Calculated properties

Mo8Co in #139 by r2SCAN (remark: doubtful: two programs disagree under PBEsol) -> mean density of states in a window of roughly ±0.2 eV centred on EF 0.703 states/eV per atom, largest on-site spin moment 1.964 Bohr magnetons
Y2Ni4AlSi3 in P-4m2, -0.8% biaxial strain in the (001) plane by vdW-DF-C09 (remark: doubtful) -> mean density of states in a window of roughly ±0.2 eV centred on EF 0.550 states/eV per atom
Pu2Pt2Pb in P4/mbm by LDA -> mean density of states in a window of roughly ±0.2 eV centred on EF 3.106 states/eV per atom, DOS spin polarization near EF 86.40 %, largest on-site spin moment 4.648 Bohr magnetons
Ta4SnC2Te in #187 by mBEEF -> mean density of states in a window of roughly ±0.2 eV centred on EF 0.454 states/eV per atom
NbMn2Fe in #123 by HSE06 -> mean density of states in a window of roughly ±0.2 eV centred on EF 0.463 states/eV per atom, DOS spin polarization near EF -26.42 %, largest on-site spin moment 3.237 Bohr magnetons
Sr2AuZn in #11, +1.5% equibiaxial strain in (001), other strain components zero by r2SCAN -> mean density of states in a window of roughly ±0.2 eV centred on EF 0.702 states/eV per atom, energy difference ΔE with respect to the unstrained lattice 2.839 meV atom⁻¹, mean biaxial stress (tension positive) 1.049 GPa
ScMnGe in #129 by PBEsol -> mean density of states in a window of roughly ±0.2 eV centred on EF 0.678 states/eV per atom, DOS spin polarization near EF -17.83 %, largest on-site spin moment 2.125 Bohr magnetons, MAE (positive for easy axis) 0.140 meV atom⁻¹, volumetric magnetocrystalline anisotropy Kmc (positive for easy axis, negative for easy plane) 1.393 MJ/m³, local orbital moment on the most magnetic species 0.015 Bohr magnetons
Ni2AuCuSn4 in #164 by PBEsol -> mean density of states in a window of roughly ±0.2 eV centred on EF 0.417 states/eV per atom, G_VRH 42.67 GPa, Hill Young's modulus EH 113.6 GPa, elastic stiffness coefficient c11 153.7 GPa, elastic stiffness coefficient c12 95.34 GPa, elastic stiffness coefficient c13 83.47 GPa
TaFe2 in #227 by r2SCAN -> mean density of states in a window of roughly ±0.2 eV centred on EF 0.969 states/eV per atom, DOS spin polarization near EF 35.99 %, G_VRH 101.9 GPa, Hill Young's modulus EH 261.2 GPa, elastic stiffness coefficient c11 304.8 GPa, elastic stiffness coefficient c12 146.8 GPa [expt.: TaFe2 (P63/mmc): Young's modulus 282 GPa (nanoindentation)]
InAu2Sb in #123 by HSE03 -> mean density of states in a window of roughly ±0.2 eV centred on EF 0.337 states/eV per atom, average vF 11.71 10⁵ m/s
GdSc2ZnN in P4/mmm, at 10 GPa by TM -> mean density of states in a window of roughly ±0.2 eV centred on EF 0.695 states/eV per atom, DOS spin polarization near EF -26.76 %, largest on-site spin moment 6.849 Bohr magnetons
Co2Si3 in #164, with the lattice vectors of Co2Al3 by r2SCAN -> mean density of states in a window of roughly ±0.2 eV centred on EF 0.336 states/eV per atom
Mo2As3 in #12, uniaxial strain ∥ [001]: -1% by HSE06 -> mean density of states in a window of roughly ±0.2 eV centred on EF 0.289 states/eV per atom
Co3Al2 in #166, uniaxial strain ∥ [0001]: -0.8% by r2SCAN -> mean density of states in a window of roughly ±0.2 eV centred on EF 0.547 states/eV per atom, DOS spin polarization near EF -32.69 %, largest on-site spin moment 1.251 Bohr magnetons, energy difference ΔE with respect to the unstrained lattice 0.704 meV atom⁻¹, uniaxial stress (tension positive) -2.238 GPa
TaNb4N5 in #166, external pressure of 1.5 GPa by LDA -> mean density of states in a window of roughly ±0.2 eV centred on EF 0.473 states/eV per atom
SrCuAsF in #129 by r2SCAN -> mean density of states in a window of roughly ±0.2 eV centred on EF 0.356 states/eV per atom
Hf2Ti2Al3 in #191, uniaxial strain ∥ [1-100]: -1.5% by AM05 -> mean density of states in a window of roughly ±0.2 eV centred on EF 0.514 states/eV per atom
A15 V3Pt in Pm-3n, -1% uniaxial strain along [111] by PBEsol -> mean density of states in a window of roughly ±0.2 eV centred on EF 1.442 states/eV per atom, energy difference ΔE with respect to the unstrained lattice 1.023 meV atom⁻¹, uniaxial stress (tension positive) -2.337 GPa
BaLaSn2O6 in P4/mmm by MS2 (remark: doubtful) -> mean density of states in a window of roughly ±0.2 eV centred on EF 0.482 states/eV per atom
Co2IrNi3Ga2 in #115, +1.5% (001) biaxial strain by r2SCAN -> mean density of states in a window of roughly ±0.2 eV centred on EF 0.604 states/eV per atom, DOS spin polarization near EF -51.78 %, largest on-site spin moment 1.809 Bohr magnetons, energy difference ΔE with respect to the unstrained lattice 2.802 meV atom⁻¹, mean biaxial stress (tension positive) 2.446 GPa
Ca2AgGe2 in C2/m, on the lattice of Ca2CuGe2 by LDA -> mean density of states in a window of roughly ±0.2 eV centred on EF 0.303 states/eV per atom
Cr4CoNiB4 in #47 by PBEsol -> mean density of states in a window of roughly ±0.2 eV centred on EF 0.665 states/eV per atom
Mg4Sn3 in Immm by r2SCAN+SOC -> mean density of states in a window of roughly ±0.2 eV centred on EF 0.368 states/eV per atom
VPd6Au2 in #12, +1.5% [001]/[010] shear strain by HSE06 -> mean density of states in a window of roughly ±0.2 eV centred on EF 0.376 states/eV per atom, DOS spin polarization near EF 20.41 %, largest on-site spin moment 2.044 Bohr magnetons